Simulation summary

formula & space group & case & theory & remark & result & observed \\
\hline
Si₂CO₆ & C222 & - & r2SCAN+D3(BJ)-ATM & - & calculated direct gap Eg,dir 6.842 eV & - \\
InWO3 & Pm-3m & -0.75% uniaxial strain along [001] & PBE & doubtful & mean density of states in a window of roughly ±0.2 eV centred on EF 0.239 states/eV per atom & - \\
ordered AlP₀.₇₅As₀.₂₅ & Pmm2 & - & LDA & - & shear sound speed (polycrystalline) 4.056 km s⁻¹; Debye temperature from elastic constants 489.6 K & - \\
PbFCl-type BaFI & - & - & PBEsol & doubtful & harmonic mean of the directional hole effective masses 0.849 m0 & - \\
α-quartz SiO₂ & - & - & PBE0@PBE & - & calculated direct gap Eg,dir 8.869 eV & SiO2 (P42/mnm): optical gap 8.75 eV (single crystal, 290 K, optical absorption threshold) \\
WMo3STe7 & Pm & +2.25% shear strain between [010] and [001] & LAK & - & mean density of states in a window of roughly ±0.4 eV centred on EF 0.249 states/eV per atom & - \\
MgLi₂Sb & P6₃/mmc & - & PBE & - & average volume per atom 22.3 Å³ per atom & - \\
RuCuAl & F-43m & - & LDA & - & lowest zone-center optical phonon frequency (negative if imaginary) 194.8 1/cm & - \\
AlLiH₄ & P4̄3m & (110)-plane biaxial strain: +1.5%, cell clamped out of plane & PBEsol & - & strain energy per atom 0.511 meV atom⁻¹; mean in-plane stress σ∥ (positive = tensile) 0.773 GPa & - \\
Zr₂CP & P4/mmm & - & MACE-MPA-0 (machine-learned potential) & - & G_VRH 106.1 GPa; aggregate Young's modulus Y (VRH) 258.9 GPa; stiffness matrix element C11 290.7 GPa; stiffness matrix element C12 129.3 GPa; stiffness matrix element C13 45.20 GPa; stiffness matrix element C33 369.1 GPa & - \\
PdNi3Ge4 & Pm & -1% uniaxial strain along [100] & PBEsol & - & mean density of states in a window of roughly ±0.2 eV centred on EF 0.321 states/eV per atom; strain energy per atom 0.739 meV atom⁻¹; uniaxial tensile stress (negative in compression) -1.526 GPa & - \\
Ni₂Na₂CS & P4mm & biaxial ε∥ = -2%, (001) plane & PET-MAD-S 1.6 (machine-learned potential) & doubtful: it relaxed to a cell whose proportions differ from the given one's by over 8% & strain energy per atom 4.721 meV atom⁻¹; mean in-plane stress σ∥ (positive = tensile) -2.358 GPa & - \\
GaY₃Sb₄ & P3m1 & at 8 gigapascals & PBE & - & cell parameter a 4.877 Å; lattice constant c 11.96 Å; density 5.550 g/cm³; average nearest-neighbor distance ⟨dNN⟩ 2.826 Å; mean first-shell distance ⟨R⟩ for the Sb site 2.891 Å & - \\
Al₂CuAg₂ & Immm & - & LDA & - & mean density of states in a window of roughly ±0.2 eV centred on EF 0.294 states/eV per atom & - \\
Ti₆CN₅ & C2/m & - & GFN1-xTB (tight binding) & - & average volume per atom 9.3 Å³ per atom & - \\
Hg₂Zn₂Se₃Te & Pm & at 2 gigapascals & PBEsol & - & d_max from Te to its first coordination shell 2.730 Å; ΔV/V -3.547 % & - \\